Computed values

* monoclinic Pb₂CdZnSe₄ (Pm): HSE06 theoretical direct gap Eg,dir 2.390 eV, directionally averaged hole effective mass (harmonic mean) 0.597 mₑ
* tetragonal AlGeTaO₆ (P4₂nm), under uniaxial strain of +1% in the [001] direction: HSE06 theoretical direct gap Eg,dir 3.694 eV, ΔE vs. the undeformed cell 1.300 meV/atom, stress along the uniaxial loading direction (positive for tension) 4.314 GPa
* trigonal Mg₃Cd₂ZnO₆ (P3m1): M06-SX theoretical direct gap Eg,dir 1.538 eV
* AuCd2GaS4 (I-42m), on the lattice of AgCd2GaS4: LDA (remark: doubtful: the gap is so narrow that the bands may be crossed or inverted) theoretical direct gap Eg,dir 0.136 eV
* CuAu-type In₀.₅Ga₀.₅P, -1.2% equibiaxial strain in (001): GW (G0W0@PBEsol) theoretical direct gap Eg,dir 1.656 eV [lab value: unstrained In0.5Ga0.5P (alloy, F-43m): band gap 1.98 eV]
* monoclinic Y₂ScGaN₄ (C2/m), cell parameters taken from Y₂ScInN₄: LAK theoretical direct gap Eg,dir 1.991 eV
* orthorhombic ZrSO (Pnma): HSE06+D3(BJ) theoretical direct gap Eg,dir 3.154 eV, directionally averaged hole effective mass (harmonic mean) 0.740 mₑ
* monoclinic Cu₄Zr₂Te₅S (Cm), +4.5% equibiaxial strain in (001): HSE06 theoretical direct gap Eg,dir 1.139 eV, ΔE vs. the undeformed cell 25.84 meV/atom, average in-plane normal stress (+ tensile, − compressive) 3.536 GPa
* MgCdHg2Se4 (P3m1): HSE06 theoretical direct gap Eg,dir 0.573 eV
* hexagonal Cd₃S₂Se (P6₃mc): DD-r2SCANH theoretical direct gap Eg,dir 2.018 eV
* triclinic C₈H₆CrO₄ (P-1): evGW0@r2SCAN theoretical direct gap Eg,dir 5.021 eV
* rhombohedral LaYScAlO₆ (R3), +1.6% biaxial (0001) strain at constant perpendicular cell length: r²SCAN theoretical direct gap Eg,dir 4.888 eV
* monoclinic C₅FeS₅ (C2/c), under 6 GPa: rev-vdW-DF2 theoretical direct gap Eg,dir 1.435 eV
* trigonal CaSnSeO₆ (P312): HSE06 theoretical direct gap Eg,dir 4.521 eV, directionally averaged hole effective mass (harmonic mean) 4.343 mₑ
* orthorhombic MgCu₂SiS₄ (Pmn2₁), -1% equibiaxial strain in (001): r2SCAN0 theoretical direct gap Eg,dir 4.132 eV [lab value: unstrained MgCu2SiS4 (Pmn21): band gap 3.2 eV (powder, UV/Vis/NIR diffuse reflectance)]
* rhombohedral K₃TeO₃F₃ (R3): r2SCAN0 theoretical direct gap Eg,dir 5.815 eV
* trigonal LaScAl₂O₆ (P-3m1), under uniaxial strain of +1% in the [11-20] direction: HSE06 theoretical direct gap Eg,dir 5.298 eV, optical transition energy (median) 10.90 eV
* monoclinic Cu₂HgSiSeTe₃ (Cm): HSE06 theoretical direct gap Eg,dir 0.788 eV
* XeF2 (I4/mmm), -1.5% uniaxial strain along [001]: rVV10 theoretical direct gap Eg,dir 2.405 eV
* rhombohedral CaSnC₂O₆ (R-3): PBEsol theoretical direct gap Eg,dir 3.524 eV
* LaYSn2Sb2O12 (P31m), +2.25% biaxial strain in the (0001) plane, other dimensions held: PBEsol theoretical direct gap Eg,dir 1.902 eV
* LaInHgS3 (Cmcm), +1% uniaxial strain along [100], other dimensions held: r²SCAN theoretical direct gap Eg,dir 1.230 eV
* monoclinic ZnN₆ (C2), -2% equibiaxial strain in (001): optPBE-vdW theoretical direct gap Eg,dir 3.675 eV
* trigonal In₄Ga₂Se₅S (P3m1), under 6 GPa: MS-B86bl theoretical direct gap Eg,dir 0.883 eV